Computed values

cadmium antimonide (CdSb2) (I4122, tetragonal), biaxial ε_∥ = +1.5%, (110) plane by DFT-r2SCAN → volume 32.8 Å³ per atom
yttrium niobium selenide (YNbSe4) (C2/c, monoclinic), biaxial ε_∥ = -2%, (010) plane by DFT-r2SCAN → volume 24.4 Å³ per atom
Cs2NiO2 (I4/mmm) by PET-OMat-S (machine-learned potential) → volume 27.2 Å³ per atom
Ca2Ba2SiGeS8 (Pm, monoclinic) by DFT-HSE06 → volume 25.4 Å³ per atom
FeSi (Pm-3m), -1% biaxial strain in the (111) plane by PET-MAD-S 1.6 (machine-learned potential) → volume 9.9 Å³ per atom
NaBeAs (P-6m2) by DFT-PBEsol → volume 19.0 Å³ per atom [lab value: NaBeAs (P63/mmc): volume = 18.85 Å³/atom (diffraction)]
SnMg2SiP4 (I-4, tetragonal) by SCAN0 → volume 22.4 Å³ per atom
intermetallic Sc2PdZn (P4/mmm, tetragonal) by PET-OMat-S (machine-learned potential) → volume 18.5 Å³ per atom
lanthanum scandium indium nitride (La5ScIn2N2) (I4/mmm, tetragonal) by DFT-HSE06 → volume 25.4 Å³ per atom
chromium disilicide (Fddd, orthorhombic), biaxial ε_∥ = +1%, (001) plane by revM06 → volume 11.5 Å³ per atom [lab value: unstrained CrSi2 (P6422): volume = 12.02 Å³/atom (diffraction)]
magnesium sulfide (MgS2) (Pnnm, orthorhombic) by DFT-r2SCAN → volume 19.3 Å³ per atom
ScIrGa2 (Cmcm), at 4.5 GPa by HISS → volume 16.1 Å³ per atom
KCsSeF6 (P312, trigonal) by DFT-PBEsol → volume 22.4 Å³ per atom
Sr2ZnO3 (Immm) by DFT-PBEsol → volume 14.7 Å³ per atom
intermetallic Ta3Mo5 (P4/mmm, tetragonal) by DFT-HSE06 → volume 16.3 Å³ per atom
intermetallic InY4Ga3 (P4/mmm, tetragonal) by DFT-PBEsol → volume 22.8 Å³ per atom
ZnPb2O2Br2 (C2/m, monoclinic) by r²SCAN+rVV10 → volume 21.2 Å³ per atom
Ga2B3As3Sb2 (Imm2, orthorhombic), 16 GPa by HSE12s → volume 16.5 Å³ per atom
intermetallic NbAu (P4/mmm, tetragonal) by PET-OMat-S (machine-learned potential) → volume 17.8 Å³ per atom
AlInAsSb (Pmm2, orthorhombic), +1.2% uniaxial deformation along [010] by BEEF-vdW → volume 30.2 Å³ per atom
intermetallic YAg2In (I4/mmm, tetragonal) by DFT-PBEsol → volume 20.3 Å³ per atom [lab value: YAg2In (Fm-3m): volume = 20.66 Å³/atom (diffraction)]
Al4N3P (Pm, monoclinic) by PET-MAD-S 1.6+D3(BJ) (machine-learned potential) → volume 12.4 Å³ per atom
intermetallic Nb2Mn (I4/mcm, tetragonal) by MACE-MPA-0 (machine-learned potential) → volume 16.3 Å³ per atom
CN (Pnnm, orthorhombic) by MACE-MPA-0 (machine-learned potential) → volume 6.3 Å³ per atom
carbon dioxide phase I by HSE06+D3 (remark: doubtful: two programs disagree under rVV10) → volume 15.1 Å³ per atom [lab value: volume = 14.82 Å³/atom (150 K, diffraction)]
CsBaGaCl6 (P312) by DFT-PBEsol → volume 35.9 Å³ per atom
lithium barium phosphide (Li2BaP2) (I4/mmm, tetragonal) by DFT-r2SCAN → volume 19.9 Å³ per atom
Sc3ZnC (Pm-3m) by HSEsol → volume 17.8 Å³ per atom
HP-bismuth oxide (P31c, trigonal) by DFT-PBEsol → volume 15.4 Å³ per atom [lab value: Bi2O3 (P-421c): volume = 16.91 Å³/atom (diffraction)]
ilmenite-type zinc metatitanate (R-3, rhombohedral) by SG4 → volume 10.3 Å³ per atom
fluorine (Cmce, orthorhombic), 2 GPa by DFT (LDA) → volume 10.3 Å³ per atom
Pb2Zn2AsP2Sb (C2, monoclinic) by DFT-PBEsol → volume 26.2 Å³ per atom